Computed values

## titanium tin selenide (Ti2SnSe6) (C2/m)
DFT-HSE06 results
remark: doubtful: it includes the strain energy of another functional's geometry
formation enthalpy: -0.9 eV/atom

## Hf3C2Sb (P63/mmc), -1.5% biaxial strain in the (0001) plane
DFT-PBEsol results
average volume per atom: 15 Å³ per atom

## Mn-Ni-Al compound Mn6NiAl (Pm-3)
r²SCAN+rVV10 results
average volume per atom: 14 Å³ per atom

## Pu-Ga compound PuGa (R-3m)
v2-sregTM results
remark: not the ground state
net spin moment: 2.1 μ_B/atom

## titanium aluminum nitride (Ti4AlN4) (I4/m)
rVV10 results
remark: doubtful: it includes the strain energy of another functional's geometry
formation enthalpy: -1.4 eV/atom

## W-Au compound WAu3 (Pmmn), uniaxial strain ε = +0.75% along [010]
DFT-PBEsol results
density of states within about 0.2 eV of the Fermi energy: 1.077 states/eV per atom
total energy per atom referenced to zero strain: 0.381 meV per atom
tension-positive uniaxial stress: 1.053 GPa

## monoclinic Cu2SiS3, +1.5% (001) biaxial strain
DFT-HSE06 results
unit-cell parameter a: 6.446 angstrom
lattice parameter b: 11.40 angstrom
c lattice constant: 6.257 angstrom
calculated density: 3.822 g cm⁻³
average nearest-neighbor distance ⟨dNN⟩: 2.190 angstrom
min. Cu–1NN distance: 2.301 angstrom
experiment: Cu2SiS3 (Cc): a = 6.332, c = 6.273 Å (single crystal, single-crystal X-ray diffraction, on the paper's own axes); unstrained Cu2SiS3 (low-temperature, Cc): density = 3.63 g/cm³

## zinc germanium diarsenide (ZnGeAs2) (Fdd2)
DFT-HSE06 results
calculated E_gap: 1.1 eV
experiment: ZnGeAs2 (chalcopyrite, I-42d): band gap = 1.15 eV (300 K)

## theta-aluminium oxide
DFT-HSE06 results
average volume per atom: 9 Å³ per atom
experiment: volume = 9.37 Å³/atom (diffraction)

## tetragonal zirconium oxide, strained +2.25% in shear between [100] and [001]
TASK results
calculated minimum vertical band gap: 5.355 eV
experiment: ZrO2 (tetragonal, P42/nmc): smallest direct gap = 5.87 eV (film, nanostructure, 5 nm layers in Al2O3 nanolaminate, Al2O3 absorption subtracted, optical transmission and reflection)

## Ni-Au-Co-Sn compound Ni8AuCoSn2 (P3m1)
MACE-MPA-0 (machine-learned potential) results
formation enthalpy: 0.0 eV/atom

## Cr-Rh-Ga compound CrRhGa (P3m1)
DFT (LDA) results
remark: doubtful: it includes the strain energy of another functional's geometry
formation enthalpy: -0.1 eV/atom

## ordered Sn0.25Ge0.75Se0.75Te0.125S0.125 (Imm2)
vdW-DF-cx results
calculated E_gap: 0.4 eV

## IrPt6Ag3 (P3m1)
HSE12 results
average volume per atom: 16 Å³ per atom

## Co4SSe2Te (C222)
PET-OMat-S (machine-learned potential) results
average volume per atom: 17 Å³ per atom

## Au1 K1 O8 S2 (P-1)
HSE06+BSE results
binding energy Eb of the lowest-energy direct exciton: 2.475 eV
energy of the first bright exciton: 2.722 eV
threshold energy for strong absorption (10 per micrometer): 2.570 eV